First-principles data

Sc2Zr2Cu (I4/mmm); MACE-MPA-0 (machine-learned potential); volume per atom 21.0 Å^3/atom
trigonal F6NiSn2 (P-3); BEEF-vdW; volume per atom 15.5 Å^3/atom
cubic BeO (F-43m); DFT-PBEsol; volume per atom 6.8 Å^3/atom [measured: BeO (P63mc): volume 6.90 Å³/atom (diffraction)]
trigonal GaIn2Sb3 (P3m1); DFT (r2SCAN); volume per atom 33.1 Å^3/atom
InSbS3 (Cmc21), -1.2% uniaxial strain along [010]; HSE06+D3(BJ); volume per atom 22.3 Å^3/atom
Cd3HgS2Te2 (P3m1), at 6 GPa; DFT (LDA); volume per atom 26.3 Å^3/atom
HfTi2O (Cmmm); DFT-PBEsol; volume per atom 14.1 Å^3/atom
rhombohedral PdS2V (R-3m); SOGGA; volume per atom 14.9 Å^3/atom
CdGa2S3Se (P1); r2SCAN+rVV10; volume per atom 23.1 Å^3/atom
Cd2PbS2Se (P1); PET-OMAD-S (machine-learned potential); volume per atom 23.5 Å^3/atom
orthorhombic ordered PbSe0.5Te0.5 (Pmmn); DFT (LDA); volume per atom 30.6 Å^3/atom
CuF3 (C2/m); rVV10; volume per atom 12.5 Å^3/atom
monoclinic HgSeTe2Zn2 (P2); PET-OMat-S (machine-learned potential); volume per atom 26.7 Å^3/atom
trigonal Al5As5GaP (P3m1), +1.2% biaxial strain in the (0001) plane; DFT (r2SCAN); volume per atom 22.9 Å^3/atom
cubic PRhTi (F-43m); PET-OMat-S (machine-learned potential); volume per atom 15.9 Å^3/atom
tetragonal Al2BaIrRh (I-4m2); DFT (r2SCAN); volume per atom 21.0 Å^3/atom
orthorhombic ordered InAs0.25Sb0.75 (Pmm2); PET-OMat-S (machine-learned potential); volume per atom 34.7 Å^3/atom
BeHg4S3Te2 (R3m); DFT-PBEsol; volume per atom 26.3 Å^3/atom
tetragonal Rh5Zn (P4/mmm), +0.8% biaxial strain in the (001) plane; DFT (LDA); volume per atom 13.3 Å^3/atom
cubic GaTi6Zn (Pm-3); hybrid DFT (HSE06); volume per atom 16.1 Å^3/atom
monoclinic Ca4NiPdRh2Zn2 (Cm); DFT (r2SCAN); volume per atom 20.1 Å^3/atom
tetragonal Cu3GaSr (I4mm); DFT (r2SCAN); volume per atom 18.1 Å^3/atom
rhombohedral perovskite CuLaO3, -1.2% uniaxial strain along [0001]; mBEEF; volume per atom 11.5 Å^3/atom [measured: unstrained CuLaO3 (R-3c): volume 11.54 Å³/atom (diffraction)]
rhombohedral ordered YTe0.5Se0.5 (R3m), -1.5% uniaxial strain along [11-20]; DFT-PBEsol; volume per atom 25.3 Å^3/atom